At the DFT (PBE) level, the (111) facet of bcc Mo (9.9 Å film) shows a DOS near E$_F$ (about ±0.2 eV) of 0.737 states/eV per atom. At the r2SCAN meta-GGA level, an ultrathin sheet of alpha-GeSe [Pnma] (1 layer) shows a calculated direct band gap of 1.269 eV. Experiment gives GeSe (Pnma) a smallest direct gap of 1.52 eV (nanostructure, 4 layers, diffuse reflectance).